First-principles data

rutile-type SiO2, uniaxial strain ∥ [110]: -3.6%
functional: GW (G0W0@PBE)
calculated E_g^dir: 8.426 eV
expt.: unstrained SiO2 (P42/mnm): optical gap = 8.75 eV (single crystal, 290 K, optical absorption threshold)

AlBPSb (space group P3m1)
functional: HSE06@PBE
calculated E_g^dir: 1.864 eV

antiperovskite Sr3NSb (space group Pm-3m), at a pressure of 2 GPa
functional: WC
remark: doubtful: the gap is so narrow that the bands may be crossed or inverted
calculated E_g^dir: 0.109 eV
expt.: Sr3NSb (Pm-3m) at ambient pressure: band gap = 1.15 eV (powder, diffuse reflectance)

2H-SiC (space group P6_3mc), ε_biax = -1% in the (10-10) plane
functional: HSE06@PBE
calculated E_g^dir: 5.030 eV
expt.: unstrained SiC (cubic, F-43m): smallest direct gap = 6.0 eV (300 K)

Zn2SeTe (space group P-4m2), at 4 GPa
functional: DFT (PBEsol)
calculated E_g^dir: 1.065 eV
expt.: ZnSe0.5Te0.5 (alloy, F-43m) at ambient pressure: band gap = 2.3 eV

zinc-blende CdS, uniaxial strain ∥ [111]: +3.6%
functional: GW (G0W0@PBE)
calculated E_g^dir: 1.791 eV
expt.: unstrained CdS (cubic, F-43m): band gap = 2.5 eV (direct)

layered LiCoO2 (space group R-3m)
functional: revTPSS
calculated E_g^dir: 1.389 eV

rhombohedral Ba2NF (space group R-3m)
functional: HSE06@PBE
calculated E_g^dir: 1.998 eV

cubic TlO4Cl (space group F-43m)
functional: HSE06@PBE
calculated E_g^dir: 6.418 eV

gamma-CuI (space group F-43m)
functional: GW (G0W0@PBE)
calculated E_g^dir: 2.029 eV
expt.: band gap = 3.06 eV (sphalerite, 298 K)

tetragonal Sr2ZnN2 (space group I4/mmm), at a pressure of 5 GPa
functional: GLLB-SC
calculated E_g^dir: 2.391 eV

rock-salt MgSe (space group Fm-3m), at a pressure of 3 GPa
functional: GW (G0W0@LDA)
calculated E_g^dir: 3.919 eV
expt.: MgSe (zinc blende, F-43m) at ambient pressure: band gap = 4.05 eV (300 K)

zinc-blende BAs, +2.4% biaxial strain in (110), no Poisson relaxation
functional: DFT (PBEsol)
calculated E_g^dir: 2.871 eV
expt.: unstrained BAs (zinc blende, F-43m): smallest direct gap = 4.12 eV (300 K, spectroscopic ellipsometry)

tetragonal LiInO2 (space group I4_1/amd)
functional: WC
calculated E_g^dir: 2.501 eV

orthorhombic B3N2P (space group Imm2)
functional: WC
calculated E_g^dir: 0.691 eV

CsCl-type CsBr (space group Pm-3m)
functional: GW (G0W0@PBE)
calculated E_g^dir: 6.673 eV
expt.: band gap = 7.3 eV (CsCl type, mostly low-temperature values)

galena (PbS), +3% biaxial strain in (001), no Poisson relaxation
functional: GW (G0W0@PBE)
calculated E_g^dir: 0.928 eV
expt.: unstrained PbS (rocksalt, Fm-3m): smallest direct gap = 0.41 eV (300 K)

trigonal ScCuS2 (space group P3m1)
functional: GW (G0W0@PBEsol)
calculated E_g^dir: 2.606 eV
expt.: smallest direct gap = 2.3 eV (optical absorption)

rhombohedral BeZnSeTe (space group R3m)
functional: DFT (PBEsol)
calculated E_g^dir: 1.418 eV

zinc-blende ZnSe (space group F-43m), +2% biaxial strain in the (111) plane
functional: GW (G0W0@PBE)
calculated E_g^dir: 2.114 eV
expt.: ZnSe (F-43m): band gap = 2.7 eV (p-type)

cubic NbFeAs (space group F-43m)
functional: HSE03
calculated E_g^dir: 2.099 eV

cubic Ca3NSb (space group Pm-3m), uniaxial strain ∥ [001]: +1.2%
functional: HSE06 hybrid DFT
calculated E_g^dir: 1.093 eV

cubic HfPdPb (space group F-43m), lattice fixed to that of HfPdSn
functional: HSE06 hybrid DFT
calculated E_g^dir: 1.732 eV

rhombohedral BaTiO3 (space group R3m), +1.5% biaxial strain in (0001), no Poisson relaxation
functional: GW (G0W0@LDA)
calculated E_g^dir: 4.582 eV
expt.: unstrained BaTiO3 (tetragonal, P4mm): smallest direct gap = 3.05 eV (single crystal, 298 K, from k^2 extrapolation, optical absorption edge)